| compound | space group | case | theory | remark | result | measured |
|---|---|---|---|---|---|---|
| cubic Cs2F6KRh | Fm-3m, #225 | - | LDA | - | theoretical widest gap near the Fermi level 1.971 eV; theoretical gap between filled and empty levels 1.971 eV | - |
| 2H delafossite copper aluminum dioxide | - | Se substitutional on O (Se_{O}), sublattice concentration 1/16 | B1WC | - | theoretical widest gap near the Fermi level 2.593 eV; theoretical gap between filled and empty levels 2.593 eV | - |
| monoclinic BiTe2 | C2/m, #12 | S substitutional on Te (S_{Te}) (site 3 of 4), sublattice concentration 1/24 | HSE06+D3(BJ) | doubtful: the k-points may have missed a band edge, or a crossing of bands | theoretical widest gap near the Fermi level 0.917 eV; theoretical gap between filled and empty levels 0.917 eV | - |
| SbFeO2F2 | C2/c | Ti substituting for Sb, 1 in 6 | HSE06 | - | theoretical widest gap near the Fermi level 1.481 eV; theoretical gap between filled and empty levels 0.180 eV; net spin moment of the cell 1 μB; largest spin moment on one atom 4.291 μB | - |
| cubic indium digermanate | - | - | DD-r2SCANH | - | theoretical widest gap near the Fermi level 4.109 eV; theoretical gap between filled and empty levels 4.109 eV | In2Ge2O7 (C2/m): band gap 4.43 eV |
| chalcopyrite-type zinc germanium diphosphide | - | - | LDA | - | theoretical widest gap near the Fermi level 1.091 eV; theoretical gap between filled and empty levels 1.091 eV | band gap 2.0 eV (single crystal, absorption edge and electroreflectance) |
| Zn3Mo2O9 | P21/m | Sc substituting for Mo (site 2 of 2), 1 in 4 | HSE06 | - | theoretical widest gap near the Fermi level 1.872 eV; theoretical gap between filled and empty levels 0.348 eV; net spin moment of the cell 3 μB; largest spin moment on one atom 0.512 μB | - |
| orthorhombic MgAl2O4 (magnesium aluminium oxide) | Cmcm, #63 | Pb substitutional on Mg (Pb_{Mg}), sublattice concentration 1/6 | M06-SX | - | theoretical widest gap near the Fermi level 5.009 eV; theoretical gap between filled and empty levels 5.009 eV | - |
| rhombohedral F6HgMn | R-3, #148 | neutral H interstitial defect (H_{i}), cell size N_atoms = 32 | HSE06 | doubtful | theoretical widest gap near the Fermi level 2.719 eV | - |
| monoclinic Bi2OSr4 | P2_1/m, #11 | S substitutional on O (S_{O}), sublattice concentration 1/4 | HSE06 | - | theoretical widest gap near the Fermi level 0.374 eV; theoretical gap between filled and empty levels 0.374 eV | - |
| trigonal AgScTe2 | P-3m1, #164 | - | HSE06 | - | theoretical widest gap near the Fermi level 0.907 eV; theoretical gap between filled and empty levels 0.907 eV | - |
| orthorhombic ordered Cd0.75Hg0.25Se | Pmn2_1, #31 | S substitutional on Se (S_{Se}) (site 1 of 3), sublattice concentration 1/16 | HSE06 | - | theoretical widest gap near the Fermi level 1.136 eV; theoretical gap between filled and empty levels 1.136 eV | - |
| chalcopyrite CuGaS2 | I-42d | Se substituting for Ga, 25% Se | HSE06 | - | theoretical widest gap near the Fermi level 1.357 eV; theoretical gap between filled and empty levels 0.000 eV | undoped CuGaS2 (I-42d): band gap 2.33 eV |
| rhombohedral Cd3SeTe4Zn2 | R3m, #160 | neutral vacancy on the Te sublattice (V_{Te}) (site 3 of 4), cell size N_atoms = 40 | HSE06 | - | theoretical widest gap near the Fermi level 1.548 eV; theoretical gap between filled and empty levels 1.548 eV | - |
| monoclinic Ge4S3Sn3Te4 | Cm, #8 | - | HSE06 | - | theoretical widest gap near the Fermi level 0.534 eV; theoretical gap between filled and empty levels 0.534 eV | - |
| SrSb2Se4 | Fdd2 | - | r2SCAN+D3(BJ)-ATM | - | theoretical widest gap near the Fermi level 1.527 eV; theoretical gap between filled and empty levels 1.527 eV | - |
| monoclinic Mg2Ni3O8 | C2/m, #12 | Cl substitutional on O (Cl_{O}) (next to 1 Mg and 2 Ni), sublattice concentration 1/16 | r2SCAN | - | theoretical widest gap near the Fermi level 0.234 eV; theoretical gap between filled and empty levels 0.000 eV | - |
| orthorhombic O7SbY3 | Cmcm, #63 | - | r2SCAN0 | - | theoretical widest gap near the Fermi level 6.136 eV; theoretical gap between filled and empty levels 6.136 eV | - |
| Si3C | R3 | - | EV93 | - | theoretical widest gap near the Fermi level 0.770 eV; theoretical gap between filled and empty levels 0.770 eV | - |
| rhombohedral Hg2S3Se2Zn3 | R3m, #160 | neutral antisite Se on the S sublattice (Se_{S}) (site 1 of 3), cell size N_atoms = 40 | HSE06 | - | theoretical widest gap near the Fermi level 0.897 eV; theoretical gap between filled and empty levels 0.897 eV | - |
| tetragonal BrClCs2F2 | I4mm, #107 | neutral antisite Cl on the Br sublattice (Cl_{Br}), cell size N_atoms = 30 | r2SCAN | - | theoretical widest gap near the Fermi level 3.196 eV; theoretical gap between filled and empty levels 3.196 eV | - |
| monoclinic ordered In0.625Al0.375P | Cm, #8 | As substitutional on P (As_{P}) (site 1 of 8), sublattice concentration 1/16 | r2SCAN | - | theoretical widest gap near the Fermi level 1.599 eV; theoretical gap between filled and empty levels 1.599 eV | - |
| monoclinic O8Pd3Zn2 | C2/m, #12 | - | HSE06 | - | theoretical widest gap near the Fermi level 2.494 eV; theoretical gap between filled and empty levels 2.494 eV | - |
| Cd2ZnS3 | Cm | neutral Zn vacancy (site 2 of 2), 36-atom cell | DD-RSH-CAM | - | theoretical widest gap near the Fermi level 2.108 eV; net spin moment of the cell 2 μB; largest spin moment on one atom 0.306 μB | - |